First-principles data

InCuO (space group Cmme) by PBEsol (remark: doubtful) -> unit cell dimension b 8.509 angstrom, c-axis length 4.036 angstrom
Sr₂ZrTiO₆ (space group P4/mcc) by rigid-ion Morse (force field) -> polycrystalline transverse sound velocity 4.277 km/s, θ_D from elastic constants 599.3 K
LaNbO₄ (space group P2/c), constrained to the YNbO₄ lattice by HSE06@PBE -> computed bandgap energy 5.5 eV [experiment: unstrained LaNbO4 (monoclinic fergusonite, C2/c): band gap = 4.35 eV (powder, UV-vis diffuse reflectance)]
W by r2SCAN -> compression modulus 320 GPa [experiment: bulk modulus = 323 GPa (bcc)]